First-principles data

| Compound | Symmetry | Case | Method | Computed band-gap energy [eV] | measured |
|---|---|---|---|---|---|
| Ba2Ge2AsP3 | C2 | - | GLLB-SC | 1.12 | - |
| CuBa2LiAs2 | P-6m2, no. 187 | lattice parameters set to LiBa2CuP2 values | evGW@r2SCAN | 0.64 | - |
| FeMoV6 | P4/mmm, no. 123 | (001)-plane biaxial strain: +2.4% | r2SCAN+rVV10 | 0.00 | - |
| Cu2CoAlO4 | P-3m1 | - | HSE06 | 2.66 | - |
| Rh3Te2 | R32, no. 155 | - | PBEsol+DMFT | 0.00 | - |
| ZnMgSSe | Pm, no. 6 | (001)-plane biaxial strain: -1.6% | evGW0@r2SCAN | 3.76 | - |
| PtZrS4 | P2/m, no. 10 | +1% uniaxial strain parallel to [001] | TPSSh | 1.31 | - |
| SnZnNa2Te4 | I-4, no. 82 | - | B3LYP | 2.30 | - |
| C7H7IO4 | P-1, no. 2 | - | HSE06+D3 | 3.47 | - |
| CsGeO6Cl | P312, no. 149 | -0.8% uniaxial strain parallel to [11-20] | r2SCAN0 | 5.31 | - |
| GaAlAs2 | Pmc21 | - | evGW0@r2SCAN | 1.87 | - |
| D019 Fe3Ge | P63/mmc | -1.2% biaxial strain in the (0001) plane | PBEsol+DMFT | 0.00 | - |
| Pd7Sn | Fm-3m | - | HSE06 | 0.00 | - |
| Al3Cd4AgBa2 | P-4m2, no. 115 | lattice parameters set to Ba2AgIn4Al3 values | HSE06 | 0.00 | - |
| Ni4Pt4RuFe | P4mm, no. 99 | - | HSE12s | 0.00 | - |
| MoMgBa2O6 | P4/mmm, no. 123 | ordered, space group P4/mmm, 33% unlike pairs | PBEsol | 0.00 | MoMgBa2O6 (Fm-3m): band gap = 2.7 eV (powder, diffuse reflectance) |